{"compound": "SnAt2", "system": "2D form, parallel-stacked bilayer, At on top of Sn", "method": "LDA (VWN)", "computed band gap [eV]": 1.29}
{"compound": "CuAgAl2O4", "space_group": "R-3m", "system": "superlattice with a 2 + 2 repeat", "method": "BLYP", "computed band gap [eV]": 1.07}
{"compound": "CuAgSc2S4", "space_group": "I-4", "system": "superlattice with a 1 + 1 repeat", "method": "hybrid DFT (HSE06)", "computed band gap [eV]": 2.51}
{"compound": "Rb2Cd2SbBi", "space_group": "P4mm", "method": "OFR2", "computed band gap [eV]": 0.00}
{"compound": "BaSrOTe", "space_group": "P4/nmm", "system": "superlattice with a 1 + 1 repeat", "method": "hybrid DFT (HSE06)", "computed band gap [eV]": 2.54}
{"compound": "SnAsSe3", "system": "sheet, two layers, parallel, Se over a deeper Se", "method": "HSE06+D3(BJ)", "computed band gap [eV]": 0.00}
{"compound": "Fe6SiGe", "space_group": "Pm-3", "system": "superlattice with a 1 + 1 repeat", "method": "DFT (PBEsol)", "computed band gap [eV]": 0.00}
{"compound": "YBiIn2O6", "space_group": "P-6m2", "system": "2 + 2 superlattice", "method": "hybrid DFT (HSE06)", "computed band gap [eV]": 2.24}
{"compound": "Ba2ZnHgO4", "space_group": "P2/m", "system": "superlattice with a 1 + 1 repeat", "method": "RS-DDH", "computed band gap [eV]": 4.88}
{"compound": "1T-platinum(IV) selenide", "measured": "PtSe2 (1T, P-3m1): band gap = 0.62 eV (film, bilayer, scanning tunneling spectroscopy)", "method": "MS2", "computed band gap [eV]": 0.00}
{"compound": "Ni3GaTe2", "system": "2D form", "method": "HISS", "computed band gap [eV]": 0.00}
{"compound": "YScC3N6", "space_group": "P21/m", "system": "2 + 2 superlattice", "method": "hybrid DFT (HSE06)", "computed band gap [eV]": 3.28}
{"compound": "MgNbCo2", "space_group": "Fm-3m", "method": "hybrid DFT (HSE06)", "computed band gap [eV]": 0.00}
{"compound": "BaSrIn2Sn2H2", "space_group": "Pc", "system": "superlattice with a 2 + 2 repeat", "method": "hybrid DFT (HSE06)", "computed band gap [eV]": 0.84}
{"compound": "scheelite-type calcium molybdenum oxide", "measured": "band gap = 4.76 eV (single crystal, optical absorption edge)", "method": "SG4", "computed band gap [eV]": 3.39}
{"compound": "NaCl-type stannous selenide", "measured": "SnSe (Pnma): band gap = 0.9 eV (approximate)", "method": "WC", "computed band gap [eV]": 0.00}